DFT results

[r²SCAN] AuInO2 [#166]: volume per atom = 14.8 Å3/atom
[r²SCAN] ZrMnFe [#38]: volume per atom = 15.6 Å3/atom
[r²SCAN] MgHfO3 [#161]: volume per atom = 11.4 Å3/atom
[HSE] Sr2Bi2O5 [P21/m]: volume per atom = 19.2 Å3/atom
[r2SCAN+rVV10] YCuTe2 [#156]: volume per atom = 27.7 Å3/atom
[r²SCAN] Pd13Sn2 [#2]: volume per atom = 15.5 Å3/atom
[r2SCANh] Mg8Zn7PbSi16As32 [I-4], no spin: volume per atom = 22.7 Å3/atom
[r²SCAN] Y20CoSi11 [#38]: volume per atom = 24.7 Å3/atom
[r²SCAN] Ca3Zn3Ga2 [#63]: volume per atom = 22.1 Å3/atom
[r2SCAN+rVV10] AgIn3As2Te2 [P-4m2]: volume per atom = 30.7 Å3/atom
[r2SCAN+rVV10] YPtSb [F-43m]: volume per atom = 23.5 Å3/atom; vs lab value: volume 23.05 Å³/atom (diffraction)
[r²SCAN] LaWBO6 [#4]: volume per atom = 12.8 Å3/atom
[r2SCAN+rVV10] Cu2GeTe2Se [#36]: volume per atom = 24.6 Å3/atom
[r2SCAN+rVV10] Ta12CTe48 [#75], spin-unpolarized: volume per atom = 29.5 Å3/atom
[r2SCAN+D4] Sc2Ti2O7 [C2/m]: volume per atom = 13.0 Å3/atom
[r²SCAN] Lu3Hg5Tl [P63/mcm]: volume per atom = 23.4 Å3/atom